First-principles data

With optB88-vdW, we obtain for NiAs-type NiS a lattice constant a of 3.457 Å and a lattice parameter c of 5.227 Å. Experiment gives it a = 3.42, c = 5.3 Å (β, B8).
Calculations on monoclinic Li₂In₂SiS₆ [Cc] with RPBE yield a lattice constant a of 12.466 Å, a b lattice parameter of 7.320 Å, a lattice parameter c of 12.460 Å and a β of 109.67 degrees. As measured, it has a = 12.074, b = 7.022, c = 12.08 Å (single crystal, 296 K, single-crystal diffraction, on the paper's own axes).
Calculations on orthorhombic BiTaO₄ [Pnna] with rev-vdW-DF2 yield a lattice constant a of 5.687 Å, a b lattice parameter of 11.805 Å and a lattice parameter c of 4.997 Å. Experimentally, it has a = 5.638, b = 11.773, c = 4.961 Å (diffraction, on the paper's own axes).
Calculations on monoclinic GeP with vdW-DF2 yield a lattice constant a of 16.447 Å, a b lattice parameter of 3.782 Å, a lattice parameter c of 9.788 Å and a β of 104.03 degrees. When it is measured, a = 15.195, b = 3.634, c = 9.194 Å (single crystal, single-crystal X-ray diffraction, on the paper's own axes).
With r2SCANh, we obtain for spinel HgCr₂Se₄ a lattice constant a of 10.815 Å. Experiment gives it a = 10.753 Å (cubic).
Calculations on orthorhombic Ba₂HgS₅ [Pnma] with optB88-vdW yield a lattice constant a of 12.239 Å, a b lattice parameter of 8.653 Å and a lattice parameter c of 8.372 Å. Experiment gives it a = 12.19, b = 8.677, c = 8.371 Å (293 K, diffraction, on the paper's own axes).
Calculations on monoclinic Pb₄(BO₃)₂(SO₄) [P2₁/c] with r2SCAN+D3 yield a lattice constant a of 6.942 Å, a b lattice parameter of 15.819 Å, a lattice parameter c of 9.533 Å and a β of 109.93 degrees.
Calculations on FeB-type YPt with r2SCAN meta-GGA yield a lattice constant a of 7.079 Å, a b lattice parameter of 4.489 Å and a lattice parameter c of 5.555 Å.
With r2SCAN+D4, we obtain for rhodochrosite (MnCO₃) a lattice constant a of 4.763 Å and a lattice parameter c of 15.492 Å. As measured, it has a = 4.777, c = 15.664 Å (rhodochrosite).
Calculations on orthorhombic Ba₂GdInSe₅ [Cmc2₁] with rVV10 yield a lattice constant a of 4.343 Å, a b lattice parameter of 19.065 Å and a lattice parameter c of 13.437 Å. Experiment gives Ba2GdInSe5 (Cmc21) a = 4.269, b = 18.79, c = 13.269 Å (153 K, diffraction, on the paper's own axes).
With HSEsol, we obtain for hexagonal YGa₂ [P6/mmm] a lattice constant a of 4.154 Å and a lattice parameter c of 4.086 Å. As measured, it has a = 4.2, c = 4.1 Å.
Calculations on triclinic CuWO4 [P-1] with DFT (PBEsol) yield a lattice constant a of 4.704 Å, a b lattice parameter of 4.870 Å, a lattice parameter c of 5.891 Å, a lattice angle α of 87.30 degrees, a β of 81.73 degrees and a lattice angle γ of 86.63 degrees. Experimentally, it has a = 4.709, b = 5.845, c = 4.884 Å (triclinic cuproscheelite, powder x-ray diffraction, on the paper's own axes).